TiAgBaSbO₆ (space group F-43m, cubic); r²SCAN; V/N 12 Å³/atom
NaTiO₅P (space group Pnma, orthorhombic); r²SCAN; V/N 12 Å³/atom
LaAgOTe (space group P4/mmm); r²SCAN; V/N 23 Å³/atom
Al4Si (space group I4/mmm); vdW-DF-cx; V/N 16 Å³/atom
Be₄TeO₇ (space group P6₃mc, hexagonal); HSEsol; V/N 9 Å³/atom; vs observed: Be4TeO7 (F-43m): volume = 9.06 Å³/atom (diffraction)
1T-TaSe₂ (space group P-3m1, trigonal); rev-vdW-DF2; V/N 22 Å³/atom; vs observed: TaSe2 (P63/mmc): volume = 21.75 Å³/atom (diffraction)
Rb4SnO4 (space group P-1); r²SCAN; V/N 23 Å³/atom; vs observed: volume = 22.45 Å³/atom (293 K, diffraction)
BaCu9Zn4 (space group I4/mcm); r²SCAN; V/N 15 Å³/atom
Hf3In2P2 (space group R-3m); r²SCAN; V/N 21 Å³/atom
Zn2P2O7 (space group P1); HSE; V/N 15 Å³/atom; vs observed: Zn2P2O7 (C2/c): volume = 11.02 Å³/atom (350 K, diffraction)
WCoTe₄ (space group P6₃/mmc, hexagonal); r2SCAN+rVV10; V/N 24 Å³/atom
AlInAu (space group R-3m, rhombohedral); r²SCAN; V/N 21 Å³/atom